Computed values

WHfO4 (Cmmm) by DFT-PBE => energy of formation -2.45 eV/atom
cubic CsInCl3 (Fm-3m, no. 225) by DFT-PBE => density 3.374 g/cm³, mean distance to the nearest neighbour 2.890 Å, lattice constant a 11.17 Å, mean distance from In to its 6 nearest neighbours 2.793 Å
cubic MoO3 (Pm-3m, no. 221) by DFT-PBEsol (remark: doubtful) => density of states within about 0.4 eV of the Fermi level 0.207 states/eV per atom
tetragonal CeLaTa2SeS (P4mm, no. 99), 1:1 superlattice by DFT-PBE => calculated band gap 0.00 eV
PbI2, two-dimensional crystal by r2SCAN+D3(BJ) => calculated smallest direct gap 3.310 eV
BP, two-dimensional crystal by hybrid DFT (HSE06) => calculated smallest direct gap 1.345 eV
hexagonal Mn3Fe3Sn2 (P-6m2, no. 187) by DFT (LDA) (remark: doubtful: it includes the strain energy of another functional's geometry) => energy of formation 0.16 eV/atom
monoclinic Ta2HfNbV2C4 (Pm, no. 6), 1:1 superlattice by AM05 => density of states within about 0.4 eV of the Fermi level 0.338 states/eV per atom
MoSeTe, two-dimensional crystal, parallel bilayer, Se-on-Te stacking by DFT (LDA) (remark: doubtful) => electron affinity 3.65 eV
orthorhombic ZrTi2VSi2Ge2 (Pmm2, no. 25), 1:1 superlattice by RPBE => density of states within about 0.4 eV of the Fermi level 0.658 states/eV per atom
cubic perovskite BaGeO3 (Pm-3m, no. 221) by PBEsol+D3(BJ) => calculated band gap 0.00 eV
Ag3Au3InSn (P-6m2), 1 + 1 superlattice by DFT-PBEsol => volume 18.1 Å³/atom
NaLiZn3Te4 (P-43m), 1 + 1 superlattice by PET-OMAD-S (machine-learned potential) => shear modulus (Hill average) 9.37 GPa, Young's modulus (Hill average) 25.85 GPa, elastic constant C11 49.36 GPa, elastic constant C12 28.87 GPa, elastic constant C44 8.83 GPa, highest zone-centre vibration of the computed cell 365.4 cm⁻¹
In2AlAs3 (P3m1) by LAK => calculated band gap 1.20 eV
orthorhombic ZrTiTa2W2 (Pmma, no. 51), 1:1 superlattice by EAM (force field) => shear modulus (Hill average) 77.20 GPa, Young's modulus (Hill average) 203.3 GPa
orthorhombic As2SSeI2 (Pmn2_1, no. 31) by optB88-vdW => mean electron mass 0.22 m_e
Ga2SeS, sheet by PBE+D3(BJ) (remark: doubtful) => ionization energy 5.94 eV
NbSe2, sheet by DFT-PBE (remark: doubtful: it includes the strain energy of another functional's geometry) => energy of formation -0.86 eV/atom
monoclinic K4BrClI2 (Cm, no. 8), 1:1 superlattice by PET-OMAD-S+D3(BJ) (machine-learned potential) => volume 35.1 Å³/atom
GeC3 (P-4m2) by PET-MAD-S 1.6 (machine-learned potential) => energy of formation 0.84 eV/atom
BiSbSTe2, sheet, two layers, turned 180°, Te over Te by PBE+D3(BJ) (remark: doubtful) => ionization energy 5.91 eV
trigonal In6N2P2SbAs (P3m1, no. 156), 1:1 superlattice by PET-OMat-S (machine-learned potential) => energy of formation 0.08 eV/atom
tetragonal Fe4CoCuNi2 (P4/mmm, no. 123), 1:1 superlattice by DFT-PBEsol (remark: doubtful: it includes the strain energy of another functional's geometry) => energy of formation 0.04 eV/atom
WTe2, sheet by hybrid DFT (HSE06) => electron affinity 3.35 eV
cubic La3Pb (Pm-3m, no. 221) by DFT-PBEsol => density 8.353 g/cm³, mean distance to the nearest neighbour 3.526 Å, lattice constant a 4.987 Å, mean distance from La to its 12 nearest neighbours 3.526 Å
Co2Ni2GeSi3 (Pm) by DFT-PBEsol => calculated band gap 0.00 eV
Ag2AlGaTe4 (P3m1), 1 + 1 superlattice by PET-MAD-S 1.6 (machine-learned potential) => shear modulus (Hill average) 10.95 GPa, Young's modulus (Hill average) 30.28 GPa, elastic constant C11 59.48 GPa, elastic constant C12 37.70 GPa, elastic constant C13 29.29 GPa, elastic constant C33 78.06 GPa
PdPtGeSi (Pm), 2 + 2 superlattice by DFT-PBE => mean distance from Pt to its 10 nearest neighbours 2.732 Å, mean distance from Pd to its 10 nearest neighbours 2.723 Å
rhombohedral CoPt2Ni2 (R3m, no. 160) by DFT-PBEsol => lattice constant a 2.641 Å, lattice constant c 31.24 Å, density 14.95 g/cm³, mean distance to the nearest neighbour 2.537 Å, mean distance from Pt to its 12 nearest neighbours 2.632 Å
VSSe, two-dimensional crystal, 2L, θ = 180°, Se atop Se by revPBE (remark: doubtful) => work function 5.35 eV
trigonal Mg2AuAgZnCd (P3m1, no. 156), 2:2 superlattice by DFT-PBE => volume 18.9 Å³/atom
rhombohedral CuNbO3 (R-3c, no. 167) by MACE-MPA-0 (machine-learned potential) => volume 11.6 Å³/atom; vs measured: CuNbO3 (C2/m): volume 13.54 Å³/atom (diffraction)